Zn2SSe (space group P3m1), -4.5% biaxial strain in the (0001) plane, other dimensions held; PBE0; calculated bandgap 3.15 eV
aluminum arsenate (space group I-4), -3% uniaxial strain along [001], other dimensions held; HSE06@PBE; calculated bandgap 6.43 eV
Ta5Ge3 (space group I4/mcm); PBE; calculated bandgap 0.00 eV; vs lab value: band gap 0 eV (α, metallic, no gap)
tungsten ditelluride, isolated sheet, +1.6% uniaxial strain in its plane, at right angles to a shortest lattice vector; PBE; calculated bandgap 0.94 eV
wurtzite GaP (space group P63mc); rev-vdW-DF2; calculated bandgap 1.23 eV; vs lab value: GaP (P63mc): band gap 2.19 eV (nanostructure, film, 10 K, photoluminescence excitation)
CdI2-type vanadium(II) chloride; PBE+D3(BJ) (remark: not the ground state); calculated bandgap 1.22 eV
Ga5AlP6 (space group P3m1), +4.5% shear strain between [0001] and [1-100]; HSE06@PBE; calculated bandgap 1.88 eV
RuNi (space group R-3m), -1.6% biaxial strain in the (0001) plane; SCAN; calculated bandgap 0.00 eV
GeSc2SeTe3 (space group Imm2); HSE06; calculated bandgap 0.76 eV
petedunnite (CaZnSi2O6); PBE0; calculated bandgap 6.92 eV
AlLuO3 (space group P3m1); PBE; calculated bandgap 2.37 eV
GaAlO3 (space group Cm), +2% uniaxial strain along [001]; PBEsol; calculated bandgap 3.03 eV; vs lab value: GaAlO3 (alloy, R-3c): band gap 6.45 eV (film, XPS energy-loss onset)
Pt3Pd (space group Cmmm), -0.5% uniaxial strain along [100]; AM05; calculated bandgap 0.00 eV
Sn3SO6, isolated sheet, on the lattice of Pb3SO6; GLLB-SC; calculated bandgap 3.76 eV
AuAgSe (space group Pmmm), at 15 GPa; MS2; calculated bandgap 0.00 eV
Pb2HfTiO6 (space group Pmm2); HSE06; calculated bandgap 3.66 eV
ordered K0.5Li0.5O (space group P63/mmc); HSE06@PBE; calculated bandgap 4.53 eV
ordered InGa0.5Al0.5O3 (space group P-6m2), at 3 GPa; HSE06@PBE; calculated bandgap 3.29 eV
GaAl2P3 (space group Cm), +3% uniaxial strain along [001]; PBE0@PBE; calculated bandgap 2.88 eV
K2Pb2CS (space group P3m1); PBE; calculated bandgap 0.00 eV
nitratine (sodium nitrate); LDA; calculated bandgap 2.99 eV
ordered Sn0.125Si0.875 (space group P-43m); HSE06; calculated bandgap 0.77 eV
PdNiSi2 (space group Pmn21), +1% uniaxial strain along [001], other dimensions held; PBEsol; calculated bandgap 0.00 eV
ordered WSnS2.5Te1.5 (space group P3m1), -1% biaxial strain in the (0001) plane; r2SCAN+D3(BJ); calculated bandgap 0.00 eV
cadmium zirconate (space group R3c), +1% biaxial strain in the (10-10) plane, other dimensions held; HSE06@PBE; calculated bandgap 4.05 eV
ordered In0.5Ga0.5AlSe3 (space group R3); PBE0@PBE (remark: doubtful: the step to a band edge, which was taken from another method's bands, may not hold here); calculated bandgap 1.62 eV
Cd3ZnS4 (space group P-43m), +4.5% shear strain between [001] and [110]; HSE06@PBE; calculated bandgap 2.21 eV
Hf2TaS3Se3 (space group P3m1), -2.4% biaxial strain in the (0001) plane; r2SCAN+rVV10; calculated bandgap 0.00 eV
ordered Hf0.8Zr0.2Se2, isolated sheet; LDA; calculated bandgap 0.52 eV
Pd3HgCd3Sn (space group Pm), +2% biaxial strain in the (100) plane; PBE; calculated bandgap 0.00 eV
YLuAl6O12 (space group P1); HSE03; calculated bandgap 5.36 eV
ScTeCl, isolated sheet, +2% uniaxial strain along a shortest lattice vector, other dimensions held; PW91; calculated bandgap 2.02 eV